First-principles data

According to r²SCAN, Pb5CdS6 [P-3m1, trigonal] has a reciprocal of the direction-averaged inverse hole effective mass of 0.229 mₑ.
At the DFT-LDA level, ZrSnO4 [I41/a, tetragonal] (remark: doubtful: it includes the strain energy of another functional's geometry) shows an E_mix (ref. ZrO2 and SnO2, both P42/nmc) of -16.24 meV atom⁻¹.
According to r2SCAN+D4, BaAgIBr2 [C2/m, monoclinic] has a V/N of 36.2 Å3/atom.
At the DFT-LDA level, CsRbSe [P4/nmm, tetragonal] shows a V/N of 38.4 Å3/atom.
According to PET-OMat-S+D3(BJ) (machine-learned potential), Al2S2IBr [Cm, monoclinic] has a V/N of 27.6 Å3/atom.
At the GGA-PBEsol level, BaCoAsO6 [P312] shows an elastic stiffness constant C44 of 37.89 GPa, a largest single-site spin moment (m_max) of 1.189 μB, a VRH Poisson's ratio of 0.317, a vL (polycrystal) of 5.781 km s⁻¹, a polycrystalline transverse sound velocity of 2.994 km s⁻¹ and a Debye temperature from elastic constants of 421.5 K.
At the PET-OMat-S (machine-learned potential) level, Lu4InGaN6 [P2/m, monoclinic] shows a modulus of rigidity (Hill average) of 83.95 GPa, a Young's modulus E in the Hill approximation of 216.7 GPa, a VRH Poisson's ratio of 0.290, a vL (polycrystal) of 5.201 km s⁻¹, a polycrystalline transverse sound velocity of 2.827 km s⁻¹ and a Debye temperature from elastic constants of 401.8 K.
According to GGA-PBEsol, BaPtBiO6 [P312, trigonal] has a K0 of 86 GPa.
According to GGA-PBEsol, Sc4NbTe4 [C2/m, monoclinic] (same cell size and shape as Sc4SbTe4) has a computed band gap Eg of 0.00 eV.
According to HLE16, NbVO5 [Ama2, orthorhombic] (remark: doubtful) has a reciprocal of the direction-averaged inverse hole effective mass of 4.151 mₑ.
According to GGA-PBEsol, Na [P63/mmc] has a K0 of 8 GPa. Experiment gives Na (Im-3m) a bulk modulus of 6.4 GPa (298 K).
According to MS-B86bl, Sn2Si3C3 [Pm, monoclinic] (same cell size and shape as Ge2Si3C3) has a DOS near EF (about ±0.2 eV) of 0.200 states/eV per atom.
At the HISS level, Pb2CdSSe2 [Imm2, orthorhombic] shows a computed band gap Eg of 1.07 eV.
At the PET-MAD-S 1.6 (machine-learned potential) level, HgGa4Bi4Se [R3m] shows a V/N of 31.7 Å3/atom.
According to LAK, iron thiogallate [P-42m, tetragonal] (same cell size and shape as FeGa2Se4) has a largest single-site spin moment (m_max) of 3.518 μB.
At the r²SCAN level, TaPtTl [F-43m, cubic] shows an enthalpy of formation of -0.14 eV/atom.
At the PET-MAD-S 1.6 (machine-learned potential) level, cadmium metaphosphate [P-31m, trigonal] shows a lowest zone-center optical phonon frequency (negative if imaginary) of 150.1 1/cm.
At the HSE level, BaFeO3 [Pm-3m] (-0.75% biaxial strain in the (001) plane) shows a DOS near EF (about ±0.2 eV) of 0.089 states/eV per atom, a DOS spin polarization near EF of 100 %, a largest single-site spin moment (m_max) of 3.705 μB, a strain-induced change in total energy of 1.188 meV atom⁻¹ and a mean in-plane normal stress in the tension-positive convention of -2.066 GPa.
At the r²SCAN level, Mg4Rh2SnGe [P-6m2, hexagonal] shows a V/N of 18.3 Å3/atom.
According to r2SCAN+D3(BJ), VW3 [Immm, orthorhombic] has a V/N of 15.0 Å3/atom.
According to r²SCAN, ScCo2Sn [Fm-3m, cubic] (under 15 GPa) has a V/N of 13.5 Å3/atom. As measured, ScCo2Sn (Fm-3m) at ambient pressure has a volume of 14.81 Å³/atom (diffraction).
At the optB86b-vdW level, spinel nickel germanate (+1% (001) biaxial strain) shows a largest single-site spin moment (m_max) of 1.552 μB. When unstrained Ni2GeO4 (spinel, Fd-3m) is measured, the ordered moment is 2.2 μB (for Ni, neutron diffraction).
According to HSE, Mg2LaZn2 [I4/mmm] has a V/N of 23.4 Å3/atom.
According to rev-vdW-DF2, La2PtAl [Amm2, orthorhombic] (remark: doubtful: it relaxed to a cell whose proportions differ from the given one's by over 8%) has an enthalpy of formation of -0.74 eV/atom.
According to GGA-PBEsol, Zn5SeTe4 [I-4m2, tetragonal] has an elastic stiffness constant C13 of 41.99 GPa, an elastic stiffness constant C33 of 72.85 GPa, an elastic stiffness constant C44 of 33.02 GPa, a VRH Poisson's ratio of 0.297, a vL (polycrystal) of 3.884 km s⁻¹ and a polycrystalline transverse sound velocity of 2.088 km s⁻¹.
According to PET-OMat-S (machine-learned potential), GaAl4N5 [Immm, orthorhombic] has a lowest zone-center optical phonon frequency (negative if imaginary) of 150.2 1/cm, a directionally averaged lattice thermal conductivity κL at room temperature of 20.86 W m⁻¹ K⁻¹ and a mean κ_lat of the monoisotopic crystal at room temperature of 20.96 W m⁻¹ K⁻¹.
At the SevenNet-l3i5 (machine-learned potential) level, ZrTaC [R3m] (on the lattice of TiTaC) shows a lowest zone-center optical phonon frequency (negative if imaginary) of 153.7 1/cm.
According to r²SCAN, CuAu-ordered copper indium sulfide (+0.5% (001) biaxial strain) (remark: without LO-TO splitting) has a highest optical phonon frequency at Γ of 304 1/cm. In experiments on unstrained CuInS2 (I-42d), the highest zone-centre phonon is 328 cm⁻¹ (infrared spectroscopy).
According to SevenNet-0 (machine-learned potential), Hg3Cd2Se5 [R3m, rhombohedral] has an enthalpy of formation of -0.38 eV/atom.
According to DFT-LDA, MgScSe2 [P4/mmm] has an enthalpy of formation of -1.45 eV/atom.
At the r2SCAN+D3(BJ)-ATM level, YMoO3 [Pnma] (+2.4% uniaxial strain along [001], other dimensions held) (remark: not the ground state) shows a largest single-site spin moment (m_max) of 1.928 μB.
According to DFT-LDA, RhPt2Zn [Cmmm, orthorhombic] has a DOS near EF (about ±0.2 eV) of 0.729 states/eV per atom, a ⟨vF⟩ of 5.337 10⁵ m/s, a modulus of rigidity (Hill average) of 111.0 GPa, a Young's modulus E in the Hill approximation of 292.7 GPa, a VRH Poisson's ratio of 0.318 and a vL (polycrystal) of 4.983 km s⁻¹.